First-principles data

r²SCAN gives Ge1 Hg1 Sr2 [No. 221] a cell volume per atom of 29.8 A^3/atom.

r²SCAN predicts that Cd1 O4 Sn1 Zn2 [No. 25] has a cell volume per atom of 16.3 A^3/atom.

SevenNet-0 (machine-learned potential) gives O6 P1 Sb1 Sc2 [No. 160] a cell volume per atom of 15.0 A^3/atom.

r²SCAN gives Fe2 Mn2 Ni5 Pt4 [No. 8] a cell volume per atom of 12.9 A^3/atom.

rVV10 predicts that CH$_3$N$_3$O$_2$S [No. 2] has a cell volume per atom of 11.2 A^3/atom. Measurements on it find a volume of 11.45 Å³/atom (120 K, diffraction).

r²SCAN gives Al2 Co1 Cu1 [No. 67] a cell volume per atom of 12.1 A^3/atom.

PBEsol predicts that PdPt4Ni3 [I4/mmm] has a cell volume per atom of 13.4 A^3/atom.

MACE-MPA-0 (machine-learned potential) gives Cr [No. 194] a cell volume per atom of 12.1 A^3/atom. When Cr (Im-3m) is measured, the volume is 11.99 Å³/atom (diffraction).

PBEsol gives Cs6 O1 S2 [No. 164] (under 0.5 GPa) a cell volume per atom of 34.2 A^3/atom.

PBEsol gives IrPtNi2Al4 [I4mm] (+3% uniaxial strain along [110]) a cell volume per atom of 13.0 A^3/atom.

r²SCAN gives Mg3ZnSeS2Te [Pmm2] (Pmm2 order with 29% unlike pairs) a cell volume per atom of 25.0 A^3/atom.

PBEsol gives K2HgSiTe4 [I-42m] a cell volume per atom of 32.0 A^3/atom.

HSE06 gives ordered TaW$_{0.8}$Mo$_{0.2}$ [No. 123] (-1.5% axial strain in the [110] direction) a cell volume per atom of 16.7 A^3/atom.

r2SCAN+rVV10 predicts that Mo1 Re1 S6 Ti1 [No. 156] (under 2 GPa) has a cell volume per atom of 17.5 A^3/atom.

r²SCAN gives Ba2 O6 Y1 Zr1 [No. 12] (under biaxial strain of +2.25% in the (010) plane) a cell volume per atom of 16.3 A^3/atom.

MACE-MPA-0 (machine-learned potential) gives SiSn [P63mc] a cell volume per atom of 27.3 A^3/atom.

rigid-ion Morse (force field) gives MgAl2O4 spinel [Fd-3m] a cell volume per atom of 9.4 A^3/atom. Measurements on MgAl2O4 (Fd-3m) find a volume of 9.87 Å³/atom (diffraction).

r2SCAN+rVV10 predicts that Mo2 N1 O5 Pb2 [No. 123] has a cell volume per atom of 12.6 A^3/atom.

SevenNet-l3i5 (machine-learned potential) predicts that Ir5 Ru4 [No. 139] has a cell volume per atom of 14.2 A^3/atom.

r²SCAN predicts that Ge6 S2 Se1 Te3 [No. 12] has a cell volume per atom of 23.4 A^3/atom.

SevenNet-l3i5 (machine-learned potential) gives Cu5 Pd2 [No. 15] a cell volume per atom of 12.9 A^3/atom.

PBEsol predicts that Al1 As1 Ga3 P2 Sb1 [No. 1] (under 1 GPa) has a cell volume per atom of 22.4 A^3/atom.

PBEsol predicts that Hf5 In1 [No. 65] has a cell volume per atom of 21.2 A^3/atom.

GAM gives As1 Au2 P1 Sr2 [No. 187] a cell volume per atom of 25.4 A^3/atom.

SevenNet-l3i5+D3(BJ) (machine-learned potential) gives C8H32N4O16P4 [I-4] a cell volume per atom of 8.9 A^3/atom.

HSE06 predicts that scheelite-type YVO4 [I41/a] (-4.5% uniaxial strain along [001]) has a cell volume per atom of 11.5 A^3/atom. As measured, unstrained YVO4 (I41/amd) has a volume of 13.28 Å³/atom (diffraction).

PET-OMat-S (machine-learned potential) predicts that Ag3 Se4 Zr1 [No. 38] has a cell volume per atom of 28.0 A^3/atom.

PBEsol gives Fe17 La2 [No. 166] (under biaxial strain of +2% in the (0001) plane) a cell volume per atom of 13.2 A^3/atom.

SevenNet-l3i5 (machine-learned potential) gives Au1 F6 Sb1 [No. 225] a cell volume per atom of 22.3 A^3/atom.

PET-MAD-S 1.6 (machine-learned potential) predicts that Cd1 Hg3 Mg4 S2 Se6 [No. 8] (-2% axial strain in the [010] direction) has a cell volume per atom of 26.9 A^3/atom.

PBEsol predicts that Co4 Fe2 Ni3 Pt1 [No. 99] has a cell volume per atom of 11.2 A^3/atom.

r²SCAN gives MAX-phase Ti$_2$CGe a cell volume per atom of 13.3 A^3/atom.